Compound & Symmetry & observed & Method & Remark & Result \\
\hline
double perovskite strontium yttrium tantalate & - & - & DFT (r2SCAN) & - & lattice parameter a 5.808 angstrom; b 5.883 angstrom; c lattice constant 10.069 angstrom; beta 125.03 deg \\
cubic strontium difluoride & Fm-3m, cubic & a = 5.78 Å & PBE0 & - & lattice parameter a 5.807 angstrom \\
B1 lithium chloride & - & zone-centre TO phonon 191 cm⁻¹ (infrared reflectivity oscillator fit) & HSE06+D3 & - & long-wavelength transverse optical (TO) phonon frequency 224 cm^-1 \\
Cs3Nb2AsSe11 & Cc, monoclinic & - & hybrid DFT (HSE06) & - & lattice parameter a 15.495 angstrom; b 14.363 angstrom; c lattice constant 10.392 angstrom; beta 96.67 deg \\
m-lithium metazirconate & - & - & rVV10 & - & atomic volume 10 Å^3/atom \\
beta-disodium disulfide & - & formation enthalpy -398 kJ/mol (powder, 298.15 K, experimental value quoted from the National Bureau of Standards tables) & BEEF-vdW & - & heat of formation -0.9 eV per atom \\
SmCrO3 (samarium orthochromite) & Pnma, orthorhombic & - & rVV10 & in its own antiferromagnetic order; 4f moments left out & magnetic moment 0.0 Bohr magnetons per atom \\
SiI4 (tetraiodosilane) & Pa-3, cubic & a = 12.01 Å (cubic) & LAK & - & lattice parameter a 12.123 angstrom \\
double perovskite Ba2CoWO6 & - & saturation moment per atom 0.21 μB (in a saturating field, 1.6 K, pulsed-field magnetization) & PBE+U & in its own antiferromagnetic order & magnetic moment 0.0 Bohr magnetons per atom \\
TiS3 (titanium trisulphide) & P21/m, monoclinic & a = 4.948, b = 3.379, c = 8.748 Å (single crystal, single-crystal X-ray diffraction, on the paper's own axes) & DFT (PBEsol) & - & lattice parameter a 4.905 angstrom; b 3.366 angstrom; beta 97.12 deg \\
PdCrO2 & R-3m, rhombohedral & - & r2SCAN0 & in its own antiferromagnetic order & magnetic moment 0.0 Bohr magnetons per atom \\
tetragonal Na3PS4 & P-421c & highest zone-centre phonon 570 cm⁻¹ (powder, 100 K, Raman) & BLYP & without LO-TO splitting & top zone-centre optical mode 512 cm^-1 \\
Ca2N & R-3m & - & rev-vdW-DF2 & - & C33 57.9 GPa; C44 4.0 GPa; C66 37.9 GPa \\
ilmenite sodium bismuthate(V) & - & - & rev-vdW-DF2 & - & calculated Eg (direct) 1.24 eV \\
MgAl2O4 spinel & Fd-3m & highest zone-centre phonon 768 cm⁻¹ (cubic spinel, single crystal, confocal Raman) & SCAN & without LO-TO splitting & top zone-centre optical mode 780 cm^-1 \\
3C-SiC & F-43m & zone-centre TO phonon 793 cm⁻¹ (3C (zincblende), inelastic X-ray scattering) & MS2 & - & long-wavelength transverse optical (TO) phonon frequency 811 cm^-1 \\